HSE06@PBE predicts that germanane (germanium monohydride) (#164) has a computed smallest direct gap of 1.673 eV. Measurements on unstrained LuNiSb (F-43m) find a volume of 20.04 Å³/atom (diffraction). LDA gives half-Heusler LuNiSb ((111)-plane biaxial strain: +2.4%) an atomic volume of 19.5 Å^3/atom. PET-OMat-S (machine-learned potential) gives ZrTi2Mo2N5 (#12) ((001)-plane biaxial strain: -1%) an elastic strain energy of 3.912 meV per atom and a mean in-plane stress σ∥ (positive = tensile) of -6.154 GPa. PBEsol gives CuFe5Se6 (#164) (uniaxial strain ∥ [11-20]: -1%) a net magnetization of 0.37 μ_B/atom. When Li2ZnGe (low-temperature β, Li2ZnSi type, P-3m1) is measured, the density is 3.77 g/cm³ (X-ray density, X-ray diffraction). PBE gives Li2ZnGe (#63) a calculated density of 3.718 g/cc, a mean distance to the closest neighbouring atom of 2.603 angstrom, a unit-cell parameter a of 7.958 angstrom, a b-axis length of 6.763 angstrom, a lattice parameter c of 5.042 angstrom and a mean distance between the lithium site and the 13 closest atoms of 2.991 angstrom. LDA gives Zr3SiO8 (#123) (at a pressure of 4.5 GPa) an electron band mass of 0.33 mₑ. PBE gives TiSiC2 (P63mc) a computed smallest direct gap of 1.029 eV. GLLB-SC gives half-Heusler ZrCoBi an electron band mass of 1.24 mₑ. MACE-MPA-0+D3(BJ) (machine-learned potential) predicts that YPaO4 (#141) ((001)-plane biaxial strain: +1.5%) has an atomic volume of 13.2 Å^3/atom. PBE0@PBE predicts that a free-standing 2D crystal of Hf3ZrSe8 (under an in-plane biaxial strain of +1.5%) has a computed band-gap energy of 2.28 eV. SevenNet-0 (machine-learned potential) gives Pd2Ni2GeSi3 (#6) (remark: doubtful: it relaxed to a cell whose proportions differ from the given one's by over 8%) a lowest q = 0 optical phonon frequency ν_opt (minus sign if imaginary) of 83.99 1/cm. rev-vdW-DF2 gives BaAl2HfO6 (#123) an electron band mass of 0.51 mₑ. PBEsol predicts that tantalum(V) oxide (#59) (+2.4% biaxial strain in (001), no Poisson relaxation) has an elastic strain energy of 26.51 meV per atom and a mean in-plane stress σ∥ (positive = tensile) of 12.45 GPa. LDA predicts that WRe (#166) (at a pressure of 16 GPa) has an atomic volume of 14.4 Å^3/atom. PBEsol predicts that GePb7C7Sn (#156) has a ΔEf of 1.31 eV atom⁻¹. optB88-vdW gives delta2-molybdenum mononitride (at a pressure of 10 GPa) an average DOS within approximately ±0.2 eV of the Fermi level of 0.481 states/eV per atom and an average electron speed at the Fermi level of 6.797 10⁵ m/s. LDA gives Na2MgCd (#194) (uniaxial strain ∥ [1-100]: +4.5%) a unit-cell parameter a of 5.134 angstrom, a lattice parameter c of 9.469 angstrom, a calculated density of 2.915 g/cc, a mean distance to the closest neighbouring atom of 3.005 angstrom, a d_min(Cd–first shell) of 2.887 angstrom and a distance from Cd to its farthest first-shell neighbor of 3.499 angstrom. AM05 gives zirconium mononitride (#194) (lattice parameters set to NbN values) (remark: doubtful) an average electron speed at the Fermi level of 5.386 10⁵ m/s. PBE gives Ti3Co3Ge2Si (P-62m) (+1% biaxial strain in the (0001) plane) a net magnetization of 0.11 μ_B/atom. PBE gives YAlN2 (#123) a directional harmonic mean hole mass ⟨1/mh*⟩⁻¹ of 0.186 mₑ, a G_VRH of 131.7 GPa, a Young's modulus E in the Hill approximation of 315.4 GPa, an elastic constant C11 of 356.3 GPa and an elastic constant C12 of 61.44 GPa. Experimentally, GaAs (zincblende, F-43m) has a band gap of 1.43 eV. r²SCAN gives wurtzite GaAs (P63mc) a computed smallest direct gap of 0.965 eV. In experiments on AgGa0.5In0.5Te2 (alloy, I-42d), the band gap is 1.14 eV (film, optical absorption). r2SCAN+D4 gives Ag2InGaTe4 (#5) a computed band-gap energy of 0.76 eV. Experimentally, HfRu (Pm-3m) has a volume of 16.77 Å³/atom (diffraction). r²SCAN predicts that B2 HfRu has an atomic volume of 16.8 Å^3/atom. PET-OMat-S (machine-learned potential) gives Y2TiAlO6 (#225) (remark: without LO-TO splitting) a top zone-centre optical mode of 819 1/cm.